At the hybrid DFT (HSE06) level, Pb2SeTe (I4_1/amd, no. 141) shows an E_onset (α = 10 μm⁻¹) of 1.699 eV, a reflectivity R(λ = 589 nm) of 57.17 %, a RI at 589 nm of 6.608, an extinction coefficient k at 589 nm of 1.957, a RI at 193 nm of 0.972 and an extinction coefficient k at 193 nm of 1.248.
At the hybrid DFT (HSE06) level, the Pd3Au3Ag(0001) surface (P6_3/m, no. 176) (slab thickness = 11.7 Å) (remark: doubtful: it includes the strain energy of another functional's geometry) shows a surface energy per unit area of 1.0 J/m².
According to DFT (LDA), the (001) surface of BeP2 (P41212) (17.0 Å film) (remark: doubtful: it includes the strain energy of another functional's geometry) has a surface energy per unit area of 1.0 J/m².
According to DFT (PBEsol), substitutional Nb on the Sc site in rock-salt scandium nitride (Fm-3m, no. 225) (1-in-16 replacement) has an electronic density of states near the Fermi level (within about 0.4 eV) of 0.123 states/eV per atom.
According to DFT (r2SCAN), the BaCu(11-20) surface (R-3m, no. 166) (slab thickness = 4.4 Å) has an E_vac − E_F of 2.5 eV. In the lab, BaCu (P63/mmc) shows a work function of 2.5 eV.
According to DFT (PBEsol), Zr4AuAg (P4/mmm, no. 123) has a bulk modulus of 122 GPa.
According to hybrid DFT (HSE06), Hg substituting for Li (site 3 of 4) in Li4CuCl5 (R3m) (1 in 16) has a calculated widest band gap in the vicinity of the Fermi level of 2.207 eV, a calculated HOMO-LUMO gap of 0.776 eV, a net μ_spin per cell of 1 Bohr magnetons and a maximum atom-resolved spin moment of 0.234 Bohr magnetons.
According to DFT (PBEsol), the V5Si(100) surface (Cmmm, no. 65) (slab thickness = 6.1 Å) has an E_vac − E_F of 4.9 eV.
According to TASK, the ZrPt4Pd(010) surface (Cmcm, no. 63) (slab thickness = 11.9 Å) has an E_vac − E_F of 4.4 eV.
At the DFT (PBEsol) level, Pt5AgZn6 (Cmmm, no. 65) (remark: without LO-TO splitting) shows a maximum zone-center phonon frequency (no LO-TO splitting) of 214 cm-1.
According to DFT (r2SCAN), Rh2AgGa2 (P4/mbm) has an enthalpy of formation of -0.5 eV per atom.
According to hybrid DFT (HSE06), Si substituting for B (site 2 of 2) in Ca4LuB3O10 (Cm) (1 in 6) (remark: doubtful: the cell isn't fully relaxed) has a calculated widest band gap in the vicinity of the Fermi level of 3.951 eV, a calculated HOMO-LUMO gap of 1.746 eV, a net μ_spin per cell of 1 Bohr magnetons and a maximum atom-resolved spin moment of 0.100 Bohr magnetons.
At the WC level, the LiAgSO4(100) surface (I-4, no. 82) (slab thickness = 5.1 Å) shows an EA of 3.5 eV.
At the vdW-DF-cx level, a (111) slab of manganese diantimonide (MnSb2) (Pa-3, no. 205) (slab thickness = 11.2 Å) (remark: doubtful: it includes the strain energy of another functional's geometry) shows a surface energy per unit area of 1.0 J/m².
At the rVV10 level, Bi substituting for Se (site 1 of 2) in HfZr3S6Se2 (Cm) (12.5% Bi) (remark: doubtful) shows a net μ_spin per cell of 0.335 Bohr magnetons and a maximum atom-resolved spin moment of 0.090 Bohr magnetons.
At the DFT (PBEsol) level, the YZrB4(11-20) surface (P6/mmm, no. 191) (slab thickness = 6.4 Å) shows an E_vac − E_F of 3.5 eV.